Calculated properties

InGa₄Sb₅ (I4̄, tetragonal) by GGA-PBEsol => G_H 28.09 GPa, modulus of elasticity (Hill average) 70.79 GPa, C11 81.17 GPa, C12 30.30 GPa, C13 36.09 GPa, C33 75.82 GPa
Lu₂In₃Ga₃ (Pmm2, orthorhombic) by PET-OMAD-S (machine-learned potential) => G_H 26.15 GPa, modulus of elasticity (Hill average) 69.16 GPa
wurtzite cadmium telluride by LDA => G_H 14.79 GPa, modulus of elasticity (Hill average) 39.99 GPa, C11 65.65 GPa, C12 37.22 GPa, C13 30.56 GPa [experimental value: CdTe (F-43m): shear modulus 14.2 GPa; CdTe (zincblende, F-43m): Young's modulus 37 GPa]
WMoAl₁₀ (P312, trigonal) by EAM (force field) => G_H 20.64 GPa, modulus of elasticity (Hill average) 56.32 GPa, C11 106.8 GPa, C12 60.80 GPa, C13 45.21 GPa, C33 106.8 GPa
rock salt zinc sulfide (Fm3̄m, cubic) by GGA-PBEsol => G_H 52.04 GPa, modulus of elasticity (Hill average) 133.2 GPa, C11 165.7 GPa, C12 68.44 GPa, C44 54.46 GPa, polycrystalline Poisson's ratio ν (Hill average) 0.280 [experimental value: ZnS (phase not stated): Young's modulus 75 GPa (single crystal), Poisson's ratio 0.3; ZnS (sphalerite, F-43m): shear modulus 32.3 GPa (isotropic polycrystalline average)]
Cr₄GaSe₈ (F4̄3m, cubic) by SevenNet-l3i5 (machine-learned potential) => G_H 22.58 GPa, modulus of elasticity (Hill average) 58.53 GPa, C11 73.99 GPa, C12 34.82 GPa, C44 24.82 GPa, polycrystalline Poisson's ratio ν (Hill average) 0.296
Pb3ZrTi2O9 (Cmm2) by SevenNet-0 (machine-learned potential) => G_H 33.93 GPa, modulus of elasticity (Hill average) 86.46 GPa, polycrystalline Poisson's ratio ν (Hill average) 0.274, polycrystalline longitudinal sound velocity 3.833 km/s, transverse acoustic velocity v_T in polycrystalline form 2.139 km/s, Debye temperature derived from elastic moduli 292.6 K
CuPt-type InGaAs₂ by GGA-PBE => G_H 30.47 GPa, modulus of elasticity (Hill average) 76.69 GPa, ΔE (vs. Amm2 phase) 11.17 meV/atom, polycrystalline Poisson's ratio ν (Hill average) 0.258, empirically estimated Vickers hardness 4.601 GPa, polycrystalline longitudinal sound velocity 4.238 km/s
TaNb2TiN4 (R3m) by PET-MAD-S 1.6 (machine-learned potential) => G_H 103.4 GPa, modulus of elasticity (Hill average) 272.3 GPa, C11 360.5 GPa, C12 159.6 GPa, C13 206.2 GPa, C33 369.3 GPa
Sn2CdSeTe2 (P21/m) by PET-OMat-S (machine-learned potential) => G_H 12.89 GPa, modulus of elasticity (Hill average) 34.43 GPa
LaAlS3 (I-4m2), on the lattice of LaAlSe3 by PBE+D3(BJ) => G_H 19.91 GPa, modulus of elasticity (Hill average) 50.61 GPa, C11 87.21 GPa, C12 25.03 GPa, C13 11.69 GPa, C33 66.39 GPa
Cd2PI (R3m) by PBE+D3(BJ) => G_H 6.85 GPa, modulus of elasticity (Hill average) 19.08 GPa, C11 67.03 GPa, C12 35.17 GPa, C13 11.35 GPa, C33 38.70 GPa
zinc silicon nitride (P2₁/c, monoclinic) by PET-MAD-S 1.6 (machine-learned potential) => G_H 92.29 GPa, modulus of elasticity (Hill average) 236.9 GPa, ΔE (vs. Pna21 phase) 93.92 meV/atom, polycrystalline Poisson's ratio ν (Hill average) 0.284, polycrystalline longitudinal sound velocity 8.095 km/s, transverse acoustic velocity v_T in polycrystalline form 4.449 km/s
germanium-I, external pressure of 8 GPa by Tersoff (force field) => G_H 63.16 GPa, modulus of elasticity (Hill average) 158.8 GPa, C11 175.0 GPa, C12 75.85 GPa, C44 74.26 GPa [experimental value: Ge (Fd-3m): Young's modulus 131.6 GPa (isotropic aggregate from single-crystal elastic constants); Ge (Fd-3m) at ambient pressure: C12 48.3 GPa (single crystal, 300 K); Ge (cubic, Fd-3m) at ambient pressure: C44 67 GPa (single crystal, 298 K, adiabatic); Ge (diamond, Fd-3m) at ambient pressure: shear modulus 56.6 GPa (isotropic polycrystal average), C11 129.2 GPa (single crystal)]
Al (Fm-3m) by EAM (force field) => G_H 25.65 GPa, modulus of elasticity (Hill average) 69.05 GPa, C11 104.6 GPa, C12 59.94 GPa, C44 28.14 GPa [experimental value: shear modulus 27 GPa (fcc), Young's modulus 70 GPa (bulk), C11 108 GPa (fcc), C12 61 GPa (single crystal, 300 K), C44 28.5 GPa (cubic, single crystal, 298 K)]
Mg₄Zn₃O₇ (Imm2, orthorhombic) by MACE-MPA-0+D3(BJ) (machine-learned potential) => G_H 93.94 GPa, modulus of elasticity (Hill average) 238.0 GPa, polycrystalline Poisson's ratio ν (Hill average) 0.267, polycrystalline longitudinal sound velocity 7.686 km/s, transverse acoustic velocity v_T in polycrystalline form 4.333 km/s, Debye temperature derived from elastic moduli 675.0 K